Simulation summary

[SevenNet-l3i5 (machine-learned potential)] PbSnSSe (Pmm2), +3% shear deformation between [010] and [100]: lowest optical phonon at the zone centre (negative if imaginary) = -25.80 cm⁻¹
[DFT-PBEsol] PtCuAl2 (P-3m1): energy of formation = -0.46 eV/atom
[LAK] CaPbHfTiO6 (Pm), 3 GPa (remark: doubtful: the cells may differ in a second way, such as a distortion that only some of them made, so their differences needn't come from the stated change): mean electron mass = 1.47 m_e
[PBE0] SnSSe (Cc), under uniaxial strain of +1.6% in the [010] direction: calculated band gap = 3.25 eV; vs measured: SnSSe (alloy, P-3m1): band gap = 1.59 eV (nanostructure, diffuse reflectance)
[MACE-MPA-0 (machine-learned potential)] NbRuMo (P3m1): elastic constant C44 = 71.78 GPa, Poisson's ratio (Hill average) = 0.380, longitudinal speed of sound in a polycrystal = 5.953 km/s, transverse speed of sound in a polycrystal = 2.620 km/s, elastic Debye temperature = 349.6 K
[DFT-PBE] Ag2Pb (Fm-3m) (remark: doubtful): density of states within about 0.2 eV of the Fermi level = 0.423 states/eV per atom
[revPBE] GdLaRu4Si4 (Cmmm), (010) plane strained biaxially by +1%: net moment = 0.72 μB/atom
[DFT-PBEsol] TaPtAl2 (Pmc2_1), under uniaxial strain of +2% in the [001] direction: longest distance from Ta to its first shell of neighbours = 2.984 Å, mean transverse strain = -0.635 %
[PW91] TaW3Se6Te2 (Pm) (remark: doubtful: it includes the strain energy of another functional's geometry): energy of formation = -0.48 eV/atom
[DFT-PBEsol] TiSi3O8 (R3m), under uniaxial strain of -4.5% in the [1-100] direction: volume = 18.5 Å³/atom
[GW (G₀W₀@PBE)] O1-NiO2 (P-3m1), biaxially strained by +1% in the (0001) plane, cell otherwise fixed: calculated band gap = 1.46 eV
[Tersoff (force field)] GeSi13 (Cm), -4.5% biaxial strain in the (001) plane: volume = 19.2 Å³/atom
[revPBE+D3(BJ)] Al4Sb3As (P-43m): calculated smallest direct gap = 1.006 eV
[DFT-PBEsol] Al2Cu (P-3m1): lattice constant a = 2.842 Å, lattice constant c = 6.162 Å, density = 4.527 g/cm³, mean distance to the nearest neighbour = 2.545 Å; vs measured: Al2Cu (C16, I4/mcm): density = 4.357 g/cm³
[DFT-PBE] VNbO4 (P-42_1m), ↑↓↑↓ spin stacking of (100) planes: net moment = 0.00 μB/atom
[MACE-MPA-0 (machine-learned potential)] Fe2NiPtB4 (Pm): shear modulus (Hill average) = 66.28 GPa, Young's modulus (Hill average) = 183.1 GPa
[GLLB-SC] Al8P7As (Cm), (010) plane strained biaxially by +2% (remark: doubtful): hole mass (harmonic mean over directions) = 0.433 m_e
[PBE+D3(BJ)] TiS2 (P-3m1): elastic constant C13 = 12.14 GPa, elastic constant C33 = 60.57 GPa, elastic constant C44 = 21.42 GPa, Poisson's ratio (Hill average) = 0.193
[MACE-MPA-0+D3(BJ) (machine-learned potential)] W4Se5Te3 (Cm), under uniaxial strain of -0.75% in the [001] direction: energy relative to the unstrained cell = 0.554 meV/atom, uniaxial stress, positive in tension = -1.064 GPa
[DFT-PBEsol] MnPO4 (Cmcm), +1% biaxial strain in the (001) plane: net moment = 0.67 μB/atom
[r2SCAN+rVV10] MoSTe (R3m): volume = 21.3 Å³/atom
[PBE0@PBE] Ru4Ge3Si (R3) (remark: doubtful: the step to a band edge, which was taken from another method's bands, may not hold here): calculated band gap = 0.76 eV
[r2SCAN0] ZnSiN2 (P3m1), 6 GPa: calculated smallest direct gap = 3.027 eV
[DFT-PBEsol] CsCoCl3 (R-3m) (remark: not the ground state): largest spin moment on one atom = 2.476 μB; vs measured: CsCoCl3 (P63/mmc): ordered moment = 3.11 μB (for Co, extrapolated to 0 K, by neutron diffraction, on a single crystal)